First-principles data

HSEsol predicts that vacancy-ordered double perovskite rubidium hafnium chloride (space group Fm-3m, no. 225) has a net magnetic moment μ of 0.00 μ_B/atom.

r²SCAN+U gives CsWF4 (space group P4/mmm, no. 123) a net magnetic moment μ of 0.00 μ_B/atom.

r2SCAN gives YSc2NbN4 (space group I4/mmm, no. 139) a net magnetic moment μ of 0.00 μ_B/atom.

HSE06 gives AgMnP2S6 (space group C2, no. 5) a computed bandgap of 0.46 eV.

HSE06 gives AgBiO2 (space group P21/m, no. 11) a computed bandgap of 2.52 eV.

r²SCAN+rVV10 predicts that Mg3MnTe4 (space group Pm, no. 6) has a maximum local magnetic moment of 4.39 Bohr magnetons, a saturation magnetization of 0.00 T and an E(lowest non-FM order) − E(FM) of -27.6 meV per magnetic atom.

r2SCAN predicts that BaY2O4 (barium yttrium oxide) (space group Pnma, no. 62) has a ΔEf of -3.58 eV per atom.

r²SCAN+rVV10 predicts that Hg3ZnTe2Cl4 (space group P63mc, no. 186) has a ΔEf of -0.78 eV per atom.

HSEsol predicts that Na2PdS2 (space group Immm) has a ΔEf of -0.98 eV per atom.

r2SCAN predicts that KCuTiS3 (space group Cmcm, no. 63) has a ΔEf of -1.29 eV per atom.

r²SCAN+U gives NaVMoCl6 (space group R3, no. 146) (remark: the magnetic order is undecided) a maximum local magnetic moment of 2.50 Bohr magnetons, a saturation magnetization of 0.00 T and an E(lowest non-FM order) − E(FM) of -0.4 meV per magnetic atom.

r2SCAN gives Co2O(PO4) (space group P4122, no. 91) a ΔEf of -1.77 eV per atom.

r2SCAN gives La3SmAl2 (space group Pmc21, no. 26) a N(EF) of 0.912 per eV per atom.

r2SCAN gives B3 silver(I) fluoride a mass density of 5.51 g/cc and a crystal binding energy relative to isolated atoms of 2.88 eV per atom. Measurements on AgF (Fm-3m) find a cohesive energy of 571 kJ/mol (heats of formation). Measurements on AgF (rock salt (B1), Fm-3m) find a density of 7.076 g/cm³.

r²SCAN+rVV10 predicts that RbBe2F5 (space group R3, no. 146) has a ΔEf of -3.43 eV per atom.

r2SCAN gives CsAgCl2 (space group C2/c) a cell volume per atom of 32.5 Å³/atom. In experiments on CsAgCl2 (Cmcm), the volume is 29.84 Å³/atom (diffraction).

r2SCAN gives K2PdRuO6 (space group Imma, no. 74) a net magnetic moment μ of 0.00 μ_B/atom.

r²SCAN+rVV10 gives Cs3RbSe2 (space group Pmc21, no. 26) a net magnetic moment μ of 0.00 μ_B/atom.

r2SCAN gives BaZnBiSb (space group Cmcm, no. 63) (spin polarization neglected) a ΔEf of -0.72 eV per atom.

PBE predicts that BaBiO2Br (space group Cmcm, no. 63) has a mass density of 6.29 g/cc, an energy above the convex hull of competing phases of -82 meV atom⁻¹ and a crystal binding energy relative to isolated atoms of 4.35 eV per atom.

r2SCAN predicts that MnCN2 (manganese carbodiimide) (space group I-42d, no. 122) has a cell volume per atom of 13.8 Å³/atom.

r2SCAN predicts that Ba2Sc2O5 (space group P4/nmm, no. 129) has a mass density of 5.10 g/cc and a crystal binding energy relative to isolated atoms of 6.35 eV per atom.

r2SCAN gives Co2ReSn (space group Fm-3m, no. 225) a ΔEf of 0.28 eV per atom.

r2SCAN gives EuScO3 (space group R-3) a ΔEf of -3.42 eV per atom.